Simulation summary

We ran diffusion Monte Carlo on cohesion (with LDA's fixed nodes, against r²SCAN) on chalcopyrite MgSiN2 and found that its cohesive energy correction ΔE_coh from diffusion quantum Monte Carlo is -0.01 eV atom⁻¹.
When orthorhombic Sr4CaCl10 in No. 71 is calculated with diffusion Monte Carlo on cohesion (with LDA's fixed nodes), the E_coh (DMC) is 4.28 eV atom⁻¹.
When the (11-20) surface plane of rhombohedral CdAlSbTe in No. 160 is calculated with DFT-r2SCAN, the γ_surf is 0.14 J/m².
When Ca(OH)2-II is calculated with r²SCAN+rVV10, the B0 is 59 GPa. Measurements on Ca(OH)2 (P-3m1) find a bulk modulus of 32.2 GPa (single crystal, Brillouin scattering).
When the (112) surface of ZrCuSiAs in P4/nmm is calculated with DFT-r2SCAN, the E_vac − EF is 4.41 eV.
When Zn5TeSe4 in I-4m2 is calculated with r²SCAN+rVV10, the shear modulus G is 29 GPa and the Young modulus is 74.8 GPa.
We ran DFT-HSE06 on perovskite GdScO3 and found that its E_f is -3.64 eV atom⁻¹.
When the (11-20) surface of Fe2Ge in P-3m1 is calculated with DFT-r2SCAN, the E_vac − EF is 4.64 eV.
When TaO in Pm-3m is calculated with DFT-r2SCAN, the E_f is -2.17 eV atom⁻¹.
When rhombohedral Mn2FeTaO6 in No. 146 is calculated with DFT-HSE06, the E_f is -2.28 eV atom⁻¹.
When reidite (ZrSiO4) in No. 88 is calculated with DFT-HSE06, the calculated direct gap Eg^dir is 6.08 eV and the calculated Eg (with SOC) is 5.97 eV. In the lab, ZrSiO4 (amorphous) shows a band gap of 6.0 eV.
We ran r²SCAN+rVV10 on monoclinic SrGa2Ge2O8 in No. 14 and found that its V/N is 14.5 A^3/atom. As measured, it has a volume of 14.67 Å³/atom (diffraction).